r2SCAN-L gives Ti2WNi (space group P4/mmm, no. 123) a volume of 14.8 Å³/atom.
DFT-PBEsol gives CdPbSn2Te4 (space group P2/m) a volume of 30.6 Å³/atom.
OFR2 gives TiCuAl4 (space group I4/mmm, no. 139) a volume of 18.2 Å³/atom.
SG4 predicts that Cd3Be2S4Se (space group R3m, no. 160) has a volume of 20.8 Å³/atom.
DFT-r2SCAN gives TiTaAl6 (space group C2/m, no. 12) a volume of 15.6 Å³/atom.
DFT-PBEsol gives CsLiPdH2 (space group I4mm, no. 107) a volume of 18.8 Å³/atom.
PET-OMat-S (machine-learned potential) predicts that Cu2STe (space group P-4m2, no. 115) has a volume of 21.1 Å³/atom.
PET-OMat-S (machine-learned potential) gives HfAg2 (space group P4/nmm, no. 129) (2.5 GPa) a volume of 18.9 Å³/atom.
DFT-PBEsol gives zinc-blende CdS (space group F-43m) a volume of 24.7 Å³/atom. In experiments on it, the volume is 24.81 Å³/atom (diffraction).
TM gives Au2InSn (space group R3m, no. 160) a volume of 22.4 Å³/atom.
DFT (LDA) predicts that 4H-SnS2 (ε_biax = +1% in the (0001) plane) has a volume of 22.1 Å³/atom.
BEEF-vdW predicts that YNiAs (space group P-6m2) has a volume of 18.6 Å³/atom.